[SevenNet-l3i5 (machine-learned potential)] Zn-Al compound Zn4Al3 in P6_3/m (remark: without LO-TO splitting): highest-frequency Γ mode without LO–TO splitting = 288 cm⁻¹
[PBEsol] CaLaAgTe3 (calcium lanthanum silver telluride) in P2_1/m (remark: without LO-TO splitting): highest-frequency Γ mode without LO–TO splitting = 192 cm⁻¹
[rVV10] HfTi2VSe8 (hafnium titanium vanadium selenide) in P2/m (remark: without LO-TO splitting): highest-frequency Γ mode without LO–TO splitting = 269 cm⁻¹
[SevenNet-0 (machine-learned potential)] FeNi3P2 (iron nickel phosphide) in C2/c (remark: without LO-TO splitting): highest-frequency Γ mode without LO–TO splitting = 441 cm⁻¹
[EAM (force field)] Pt-Al compound Pt5Al in C2/m (remark: without LO-TO splitting): highest-frequency Γ mode without LO–TO splitting = 285 cm⁻¹
[PET-OMat-S (machine-learned potential)] La-Rh-In-Sn compound La3RhIn3Sn2 in P-62m (remark: without LO-TO splitting): highest-frequency Γ mode without LO–TO splitting = 143 cm⁻¹
[r2SCAN] Au-Ag-In compound Au2AgIn2 in Pmmn (remark: without LO-TO splitting): highest-frequency Γ mode without LO–TO splitting = 160 cm⁻¹
[SevenNet-0 (machine-learned potential)] Hf3PtAl3Ge2 (hafnium platinum aluminum germanide) in P-62m (remark: without LO-TO splitting): highest-frequency Γ mode without LO–TO splitting = 329 cm⁻¹
[PET-OMAD-S (machine-learned potential)] ordered Mg0.8Zn0.2Rh in P4/mmm (remark: without LO-TO splitting): highest-frequency Γ mode without LO–TO splitting = 326 cm⁻¹
[PBEsol] Sr3SSe2 in Immm (remark: without LO-TO splitting): highest-frequency Γ mode without LO–TO splitting = 202 cm⁻¹
[PBEsol] SrYCuSe3 in P21/m (remark: without LO-TO splitting): highest-frequency Γ mode without LO–TO splitting = 210 cm⁻¹
[rigid-ion Morse (force field)] NiGeO3 in R-3 (remark: without LO-TO splitting): highest-frequency Γ mode without LO–TO splitting = 869 cm⁻¹
[PET-OMAD-S (machine-learned potential)] Y-Sc-Ag-Zn compound YScAgZn in F-43m (remark: without LO-TO splitting): highest-frequency Γ mode without LO–TO splitting = 183 cm⁻¹
[SevenNet-0 (machine-learned potential)] Ta-Pt compound TaPt2 in Pnma (remark: without LO-TO splitting): highest-frequency Γ mode without LO–TO splitting = 149 cm⁻¹
[PBEsol] ordered Mg0.5Cd0.5S0.75Se0.25 in Cm (remark: without LO-TO splitting): highest-frequency Γ mode without LO–TO splitting = 332 cm⁻¹
[PBEsol] NaAgC2 (sodium silver carbide) in P4/mmm (remark: without LO-TO splitting): highest-frequency Γ mode without LO–TO splitting = 1987 cm⁻¹; vs lab value: highest zone-centre phonon = 1965 cm⁻¹ (powder, Raman)
[PBEsol] Hf-Ta-Nb compound HfTaNb in P3m1 (remark: without LO-TO splitting): highest-frequency Γ mode without LO–TO splitting = 140 cm⁻¹
[PET-MAD-S 1.6 (machine-learned potential)] Cs2SrSn2Se4 (cesium strontium tin selenide) in C2/m (remark: without LO-TO splitting): highest-frequency Γ mode without LO–TO splitting = 195 cm⁻¹
[SevenNet-l3i5 (machine-learned potential)] Mg3IrCu2 in P-3m1 (remark: without LO-TO splitting): highest-frequency Γ mode without LO–TO splitting = 296 cm⁻¹
[PBEsol] Au-Cu-In compound Au8CuIn2 in Immm (remark: without LO-TO splitting): highest-frequency Γ mode without LO–TO splitting = 158 cm⁻¹
[PBEsol] Au-Ag-Zn compound Au5AgZn4 in P4/mmm (remark: without LO-TO splitting): highest-frequency Γ mode without LO–TO splitting = 170 cm⁻¹
[PBEsol] NbNi4 in Imma (remark: without LO-TO splitting): highest-frequency Γ mode without LO–TO splitting = 319 cm⁻¹
[PBEsol] Mg3BN3 in P4/mmm (remark: without LO-TO splitting): highest-frequency Γ mode without LO–TO splitting = 1740 cm⁻¹
[PET-OMat-S (machine-learned potential)] ordered Ga0.2Al0.8As0.2Sb0.8 in R3m (remark: without LO-TO splitting): highest-frequency Γ mode without LO–TO splitting = 348 cm⁻¹
[PBEsol] TaNiSi (tantalum nickel silicide) in P-62m (remark: without LO-TO splitting): highest-frequency Γ mode without LO–TO splitting = 435 cm⁻¹
[PET-OMat-S (machine-learned potential)] Pd-Ni compound Pd4Ni5 in I4/mmm (remark: without LO-TO splitting): highest-frequency Γ mode without LO–TO splitting = 247 cm⁻¹
[PET-OMat-S (machine-learned potential)] Ga2Al3N5 in C2/m (remark: without LO-TO splitting): highest-frequency Γ mode without LO–TO splitting = 646 cm⁻¹
[MACE-MPA-0 (machine-learned potential)] CaH2PbO2Br2 in Cm (remark: without LO-TO splitting): highest-frequency Γ mode without LO–TO splitting = 3641 cm⁻¹
[MACE-MPA-0 (machine-learned potential)] ScSnO2 (scandium tin oxide) in R-3m (remark: without LO-TO splitting): highest-frequency Γ mode without LO–TO splitting = 480 cm⁻¹
[PBEsol] SrBiBS4 in C2/m (remark: without LO-TO splitting): highest-frequency Γ mode without LO–TO splitting = 893 cm⁻¹
[MEAM (force field)] W-Ni compound W7Ni6 in R-3m (remark: without LO-TO splitting): highest-frequency Γ mode without LO–TO splitting = 1263 cm⁻¹
[PBEsol] Hf-Nb-Mn compound HfNbMn2 in P4/mmm (remark: without LO-TO splitting): highest-frequency Γ mode without LO–TO splitting = 267 cm⁻¹